Computed values

With DFT (PBEsol), we obtain for K₂IrCl₂Br₄ [I4/mmm] (remark: doubtful: the smearing may have much effect on the result) a net magnetic moment of 0.1 μB/atom.
With r2SCAN+D3(BJ), we obtain for C₈H₅ClN₄ [P1̄] (under an applied pressure of 3 GPa) a volume of 9 Å³/atom.
Calculations on intermetallic Cu₈Ga [I4/mmm] with DFT (PBEsol) yield a volume of 12 Å³/atom.
With r2SCAN+rVV10, we obtain for Ta₅Si₂C₇ [R3m] (with the lattice vectors of Ge₅Si₂C₇) a density of states within about 0.4 eV of the Fermi level of 0.632 states/eV per atom.
With DFT-LDA, we obtain for Mo₂TiPtSe₈ (molybdenum titanium platinum selenide) [P2/m] (under an applied pressure of 2 GPa) a density of states within about 0.4 eV of the Fermi level of 0.655 states/eV per atom.
Experimentally, C12H18Cd2Cl4N6S2 (P-1) has a volume of 12.17 Å³/atom (150 K, diffraction). With DFT-LDA, we obtain for C12H18Cd2Cl4N6S2 [P-1] a volume of 11 Å³/atom.
Calculations on hexagonal Ti₃Sn ((0001)-plane biaxial strain: +2%, cell clamped out of plane) with DFT (r2SCAN) yield an energy relative to the unstrained cell of 11.44 meV/atom and a mean in-plane stress, positive in tension of 5.378 GPa.
With MACE-MPA-0 (machine-learned potential), we obtain for intermetallic Ir₄AuSn₅ [P4/mmm] (remark: without LO-TO splitting) a highest zone-center phonon frequency of 180 cm-1.